{"compound": "MgSnZnO3", "space_group": "P3m1", "method": "DFT (PBEsol)", "remark": "doubtful", "unit-cell parameter c [Å]": 17.07}
{"compound": "Pb2Sn4SSe5", "space_group": "Cm, monoclinic", "system": "uniaxially strained by -1% along [001]", "method": "DFT (PBE)", "E(ε) − E(0) [meV per atom]": 0.253, "axial stress under uniaxial loading (tensile positive) [GPa]": -0.287}
{"compound": "Fe2Co3Ni3", "space_group": "P-4m2, tetragonal", "method": "DFT (PBEsol)", "net spin moment [μ_B/atom]": 1.5}
{"compound": "ZrTi3O8", "space_group": "C2/m, monoclinic", "method": "PET-OMAD-S (machine-learned potential)", "V/N [Å³ per atom]": 11}
{"compound": "Na2CdSe2O6", "space_group": "R-3m, rhombohedral", "method": "r2SCAN meta-GGA", "remark": "doubtful: it includes the strain energy of another functional's geometry", "formation energy [eV atom⁻¹]": -1.3}
{"compound": "LiNi", "space_group": "Pm-3m, cubic", "system": "fixed LiAu cell", "method": "r2SCAN meta-GGA", "remark": "doubtful", "average DOS within approximately ±0.2 eV of the Fermi level [states/eV per atom]": 0.761, "Fermi-surface average of v_F [10⁵ m/s]": 3.997, "spin polarisation near the Fermi level [%]": -67.00}
{"compound": "Nb3AsP2", "space_group": "Imm2, orthorhombic", "method": "PET-OMat-S (machine-learned potential)", "remark": "without LO-TO splitting", "maximum zone-center phonon frequency (no LO-TO splitting) [cm^-1]": 363}
{"compound": "CaSnO2", "space_group": "P4mm, tetragonal", "method": "DFT-LDA", "average electron effective mass [mₑ]": 0.35}
{"compound": "Mg2STe", "space_group": "P3m1", "method": "GW (G0W0@PBE)", "calculated bandgap [eV]": 2.9}
{"compound": "SnSi11", "space_group": "P3m1", "system": "-2.25% biaxial strain in the (0001) plane, other dimensions held", "method": "r2SCAN meta-GGA", "remark": "doubtful", "E(ε) − E(0) [meV per atom]": 16.16}
{"compound": "potassium peroxide", "space_group": "P-62m, hexagonal", "method": "PET-OMat-S (machine-learned potential)", "V/N [Å³ per atom]": 19, "experiment": "KO (Cmce): volume = 19.10 Å³/atom (diffraction)"}
{"compound": "LaYAl2O6", "space_group": "I-42m, tetragonal", "method": "DFT (PBE)", "density ρ [g/cm³]": 5.858, "average distance from each atom to its closest neighbor [Å]": 2.010, "unit cell dimension a [Å]": 5.312, "unit-cell parameter c [Å]": 7.592, "mean distance d_avg of the 4 nearest atoms from the Y site [Å]": 2.349}
{"compound": "Al3GaS6", "space_group": "R3", "system": "+1.5% uniaxial strain along [0001]", "method": "DFT (PBE)", "total (electronic + ionic) dielectric constant": 19}
{"compound": "Ga5AlP6", "space_group": "P3m1, trigonal", "system": "uniaxially strained by +0.5% along [1-100]", "method": "GFN1-xTB (tight binding)", "V/N [Å³ per atom]": 22}
{"compound": "Pb2BiNbO6", "space_group": "P4/mmm, tetragonal", "method": "DFT (PBE)", "remark": "doubtful: it includes the strain energy of another functional's geometry", "formation energy [eV atom⁻¹]": -1.4}
{"compound": "cubic strontium fluoride", "space_group": "Fm-3m, cubic", "system": "-0.8% equibiaxial strain in (110)", "method": "DFT (PBE)", "average electron effective mass [mₑ]": 0.51}
{"compound": "Pd3Au3Sn2", "space_group": "Pmm2, orthorhombic", "system": "at 12 GPa", "method": "r2SCAN meta-GGA", "unit cell dimension a [Å]": 4.609, "length of lattice vector b [Å]": 5.785, "unit-cell parameter c [Å]": 4.872, "density ρ [g/cm³]": 14.67, "average distance from each atom to its closest neighbor [Å]": 2.785, "d_min(Au–first shell) [Å]": 2.766}
{"compound": "SnAu3", "space_group": "I4/mmm", "method": "DFT (PBEsol)", "c13 [GPa]": 123.6, "c33 [GPa]": 153.5, "c44 [GPa]": 18.97, "ν (Hill average)": 0.467, "polycrystalline longitudinal elastic wave velocity v_l [km s⁻¹]": 2.961, "aggregate shear-wave velocity V_S [km s⁻¹]": 0.742}
{"compound": "PdPtTe2", "space_group": "P-3m1, trigonal", "method": "SevenNet-0 (machine-learned potential)", "bulk modulus [GPa]": 103}
{"compound": "Al4P3N", "space_group": "P-43m, cubic", "method": "r2SCAN meta-GGA", "hole eff. mass (directional harmonic avg.) [mₑ]": 0.414, "Hill-averaged shear modulus G_H [GPa]": 63.21, "Young's modulus (Voigt–Reuss–Hill average) [GPa]": 158.9, "c11 [GPa]": 167.1, "c12 [GPa]": 80.03}
{"compound": "Pt2GeSi", "space_group": "Pmc21, orthorhombic", "method": "MACE-MPA-0 (machine-learned potential)", "softest optical mode frequency at q = 0 (negative if unstable) [cm^-1]": 16.68}
{"compound": "MnCoAlSi", "space_group": "F-43m, cubic", "method": "r2SCAN meta-GGA", "remark": "doubtful: it includes the strain energy of another functional's geometry", "formation energy [eV atom⁻¹]": -0.3}
{"compound": "Pb5S3Te2", "space_group": "I4/mmm", "method": "rev-vdW-DF2", "V/N [Å³ per atom]": 31}
{"compound": "SrNi2PbO6", "space_group": "Amm2, orthorhombic", "method": "r2SCAN meta-GGA", "largest single-site spin moment (m_max) [μ_B]": 0.960}